1. CoPtNi2Si4 [I4mm], -1.2% biaxial strain in the (001) plane: HSE06 hybrid DFT density of states within about 0.2 eV of the Fermi level 0.187 states/eV per atom, energy relative to the unstrained cell 3.574 meV/atom, mean in-plane stress, positive in tension -4.061 GPa
2. TaNiPt [C2/m], +3% biaxial strain in the (001) plane, other dimensions held: DFT (PBEsol) density of states within about 0.4 eV of the Fermi level 0.536 states/eV per atom, energy relative to the unstrained cell 44.29 meV/atom, mean in-plane stress, positive in tension 15.03 GPa
3. anorpiment (arsenic trisulfide), at 2 GPa: r2SCAN+D3(BJ) lattice constant a 5.686 Å, lattice constant b 8.465 Å, lattice constant c 9.834 Å, density 3.634 g/cm³, mean distance to the nearest neighbour 2.252 Å, shortest distance from As to its first shell of neighbours 2.245 Å; vs measured: As2S3 (P-1): a = 5.758, b = 8.717, c = 10.268 Å (single crystal, single-crystal X-ray diffraction, on the paper's own axes); As2S3 (phase not stated) at ambient pressure: density = 3490 kg/m³
4. Sc4AsTeSe3 [P-1], P-1 order with 39% unlike pairs: r2SCAN meta-GGA density of states within about 0.4 eV of the Fermi level 0.348 states/eV per atom, energy relative to the Cm order -10.36 meV/atom